DFT results

triclinic As3 B4 Ga1 P1 Sb1 (space group #1), -1.6% uniaxial strain along [100]; GGA-PBEsol; strain-induced change in total energy 2.297 meV/atom; uniaxial stress σ (positive in tension) -2.951 GPa
tetragonal Co1 Mo1 Ru2 (space group #123); HSE; density of states N(E) averaged over approximately EF ± 0.2 eV 0.532 states/eV per atom; Fermi velocity averaged over the Fermi surface 5.585 10⁵ m/s
HP3-SiS2, +1% uniaxial strain along [100]; GGA-PBEsol (remark: without LO-TO splitting); highest optical phonon frequency at Γ 542 cm^-1 [observed: unstrained SiS2 (bulk chain structure of edge-sharing tetrahedra, Ibam): highest zone-centre phonon = 630 cm⁻¹ (Raman)]
rhombohedral F6 P1 Tl1 (space group #166), -0.8% biaxial strain in the (0001) plane; r²SCAN (remark: doubtful: two programs disagree under PBEsol); cell parameter a 7.364 Å; minimum first-shell coordination distance d_min of Tl 2.950 Å
tetragonal Ba1 N2 Ti1 (space group #129); r²SCAN (remark: doubtful); conduction-band effective mass 0.31 m₀
cubic Fe2 W1 (space group #227); r²SCAN (remark: doubtful); calculated density 12.77 g/cm³
cubic Mg2 Pd1 Sc1 (space group #216); r²SCAN; electrical resistivity at 300 K 25.1 μΩ cm
VTa4TiC6 (space group P-3m1); r²SCAN; calculated bandgap 0.00 eV
MgCdZn3O5 (space group Imm2); r²SCAN; calculated bandgap 1.07 eV
tetragonal Ba3 O4 Pt1 (space group #139), -1% biaxial strain in the (001) plane; r²SCAN; strain-induced change in total energy 3.673 meV/atom; average in-plane stress (tensile positive) -3.278 GPa
rhombohedral Mg2 Ti3 (space group #166), -2.4% biaxial strain in the (0001) plane; MACE-MPA-0 (machine-learned potential) (remark: without LO-TO splitting); highest optical phonon frequency at Γ 292 cm^-1
tetragonal Al1 Pt2 Si1 Sr1 (space group #119); HSE (remark: without LO-TO splitting); highest optical phonon frequency at Γ 306 cm^-1
tetragonal Ni2 P1 Si1 Y1 (space group #107); DFT-LDA; calculated bandgap 0.00 eV
orthorhombic Mo1 Si2 Ti1 (space group #25); HSE; density of states N(E) averaged over approximately EF ± 0.2 eV 0.340 states/eV per atom; Fermi velocity averaged over the Fermi surface 6.528 10⁵ m/s
cubic Ga1 Ir1 Mg1 Ti1 (space group #216), +2% uniaxial strain along [111]; GGA-PBEsol; strain-induced change in total energy 4.463 meV/atom; uniaxial stress σ (positive in tension) 4.965 GPa
trigonal Li1 Se1 Te1 Y1 (space group #156), on the lattice of LiScSeTe; r²SCAN; calculated bandgap 1.64 eV
monoclinic As1 N4 P1 Sr1 (space group #9), on the lattice of CaAsPN4; r2SCAN50+SOC; calculated bandgap 7.86 eV
trigonal Ni2 Pt7 (space group #162); MEAM (force field) (remark: without LO-TO splitting); highest optical phonon frequency at Γ 200 cm^-1
monoclinic Hf3 O8 Zr1 (space group #12); PET-OMat-S (machine-learned potential); volume per atom 12.8 Å³/atom
hexagonal Al1 Hf1 Ti6 (space group #187), +1% biaxial strain in the (0001) plane; HSE; lowest Γ-point phonon frequency excluding acoustic modes (imaginary reported as negative) -66.66 cm^-1
monoclinic Mo1 S4 Te1 (space group #10); optB88-vdW (remark: doubtful: it includes the strain energy of another functional's geometry); E_form -0.32 eV atom⁻¹
Sn3O4 (space group P21/c), +3.6% biaxial strain in the (100) plane; r2SCAN+rVV10 (remark: without LO-TO splitting); highest optical phonon frequency at Γ 668 cm^-1 [observed: Sn3O4 (monoclinic, P21/c): highest zone-centre phonon = 700 cm⁻¹ (film, 295 K, Raman)]
hexagonal Mg5 Sr1 (space group #191); r²SCAN; E_form 0.01 eV atom⁻¹
tetragonal Li5 P1 S1 (space group #123); DD-PBE0; calculated bandgap 2.46 eV
trigonal O6 Sr1 Ta2 (space group #162); GW (G0W0@r2SCAN); calculated bandgap 6.44 eV [observed: O6 Sr1 Ta2 (orthorhombic, Pnma): band gap = 4.4 eV]
tetragonal Nb1 Sc2 Si2 V1 (space group #115); HSE (remark: doubtful); highest Gamma-point phonon wavenumber of the calculated cell 356.1 cm^-1; maximum spin magnetic moment on a single atom 1.396 Bohr magnetons; E_mix (ref. ScNbSi and ScVSi, both P4/nmm) -23.75 meV/atom
HgTe (space group F-43m), +1.5% biaxial strain in the (110) plane; r²SCAN (remark: without LO-TO splitting); highest optical phonon frequency at Γ 97 cm^-1 [observed: HgTe (zinc blende, F-43m): highest zone-centre phonon = 116 cm⁻¹ (film, 1.5 K, resonant Raman scattering)]
β-MoGe2 (space group I4/mmm); GGA-PBEsol (remark: without LO-TO splitting); highest optical phonon frequency at Γ 268 cm^-1
monoclinic Ge1 Mg2 O8 Si2 (space group #5); r2SCAN+D3(BJ)-ATM; direction-averaged hole mass mh (harmonic mean) 2.816 m₀
tetragonal Mg1 S2 Zn1 (space group #122); GGA-PBEsol; volume per atom 20.8 Å³/atom
Zr2TiNi (space group P4/mmm); r2SCAN+rVV10; E_form -0.15 eV atom⁻¹
CoSnO2 (space group P63/mmc), on the lattice of CrSnO2; HISS; calculated bandgap 0.00 eV